{"compound": "MnTiVS₄", "space_group": "Cm, No. 8", "method": "N12", "density of states within about 0.2 eV of the Fermi level [states/eV per atom]": 0.478, "spin polarisation near the Fermi level [%]": -11.55, "largest spin moment on one atom [μB]": 1.335}
{"compound": "AgCu₂VSe₄", "space_group": "P4̄2m, No. 111", "method": "r2SCAN", "formation energy [eV/atom]": -0.52}
{"compound": "C₁₂H₁₁Cl₃CoN₆", "space_group": "P1̄, No. 2", "system": "at 0.5 GPa", "method": "r²SCAN+rVV10", "largest spin moment on one atom [μB]": 2.463}
{"compound": "Na₃Sr₃Sb₂Bi", "space_group": "P6̄2m, No. 189", "method": "PET-OMat-S (machine-learned potential)", "lowest optical phonon at the zone centre (negative if imaginary) [cm⁻¹]": 54.65}
{"compound": "HgZn3S4", "space_group": "R3m", "method": "HSE06", "remark": "doubtful: it includes the strain energy of another functional's geometry", "formation energy [eV/atom]": -0.73}
{"compound": "NbW2Se4Te2", "space_group": "P3m1", "method": "mBEEF", "density of states within about 0.2 eV of the Fermi level [states/eV per atom]": 0.495}
{"compound": "In₃ScO₆", "space_group": "R3̄, No. 148", "system": "+5.4% shear strain between [11-20] and [0001]", "method": "HSE06", "calculated band gap [eV]": 3.31}
{"compound": "L12 Fe₃Ge", "system": "+1% uniaxial strain along [001]", "method": "SCAN+rVV10", "volume [Å³/atom]": 12.0, "experimental value": "unstrained Fe3Ge (P63/mmc): volume 12.21 Å³/atom (diffraction)"}
{"compound": "FeN₃O₃Br", "space_group": "P6₃mc, No. 186", "system": "at 2 GPa", "method": "DD-r²SCANH", "calculated smallest direct gap [eV]": 3.621}
{"compound": "YOF", "space_group": "R3̄m, No. 166", "system": "on the lattice of BiOF", "method": "GW (G0W0 from PBE)", "calculated band gap [eV]": 6.00}
{"compound": "tetragonal YNbO₄", "system": "+2% biaxial strain in the (001) plane", "method": "r²SCAN-L", "calculated band gap [eV]": 3.86, "experimental value": "unstrained YNbO4 (C2/c): band gap 4.1 eV (powder, absorption edge and luminescence excitation)"}
{"compound": "RhSnS", "space_group": "P2₁/c, No. 14", "method": "r2SCAN", "onset of strong absorption (10 per μm) [eV]": 0.971, "reflectance at 589 nm [%]": 47.85, "refractive index at 589 nm": 4.486, "extinction coefficient at 589 nm": 2.077, "refractive index at 193 nm": 1.511, "extinction coefficient at 193 nm": 1.969}
{"compound": "ordered Mg₀.₄Zn₀.₆Se", "space_group": "Imm2, No. 44", "method": "PBEsol", "formation energy [eV/atom]": -0.87}
{"compound": "MgY₂", "space_group": "I4/mmm, No. 139", "system": "+1.5% biaxial strain in the (100) plane", "method": "mTASK", "density of states within about 0.2 eV of the Fermi level [states/eV per atom]": 0.845, "mean Fermi velocity [10⁵ m/s]": 3.092}
{"compound": "Sr₂CuH₆", "space_group": "P3̄m1, No. 164", "method": "SevenNet-0 (machine-learned potential)", "elastic constant C44 [GPa]": 14.83, "Poisson's ratio (Hill average)": 0.318, "longitudinal speed of sound in a polycrystal [km/s]": 4.558, "transverse speed of sound in a polycrystal [km/s]": 2.355, "elastic Debye temperature [K]": 342.5}
{"compound": "Ta3CrAl2C2", "space_group": "P3m1", "system": "+2% biaxial strain in the (0001) plane", "method": "SOGGA", "density of states within about 0.2 eV of the Fermi level [states/eV per atom]": 0.439, "energy relative to the unstrained cell [meV/atom]": 11.98, "mean in-plane stress, positive in tension [GPa]": 6.758}
{"compound": "HfMo2", "space_group": "Fd-3m", "method": "rVV10+SOC", "lowest optical phonon at the zone centre (negative if imaginary) [cm⁻¹]": 138.2}
{"compound": "Ag₂ScAsSe₄", "space_group": "Imma, No. 74", "method": "N12", "density of states within about 0.4 eV of the Fermi level [states/eV per atom]": 0.063}
{"compound": "Mg₃Ga₂P₄", "space_group": "C2/c, No. 15", "system": "at 6 GPa", "method": "GW (G0W0 from HSE06)", "calculated smallest direct gap [eV]": 1.825}
{"compound": "Zr₂VAu", "space_group": "P4/mmm, No. 123", "method": "MACE-MPA-0 (machine-learned potential)", "lowest optical phonon at the zone centre (negative if imaginary) [cm⁻¹]": 85.44}
{"compound": "ZnAl2O4 spinel", "space_group": "Fd-3m", "system": "-1% uniaxial strain along [110]", "method": "r2SCAN", "remark": "doubtful", "hole mass (harmonic mean over directions) [m_e]": 1.018}
{"compound": "MnS2", "space_group": "P-3m1", "system": "+2.4% biaxial strain in the (0001) plane", "method": "MVS", "net magnetic moment [μB/atom]": 1.00}
{"compound": "21H-SiC", "method": "r2SCAN", "volume [Å³/atom]": 10.3, "experimental value": "SiC (24-layer polytype, R3m): volume 10.37 Å³/atom (diffraction)"}
{"compound": "L10 AuCu", "space_group": "P4/mmm", "system": "+1.6% uniaxial strain along [110]", "method": "HSE06", "remark": "doubtful", "mean Fermi velocity [10⁵ m/s]": 11.50}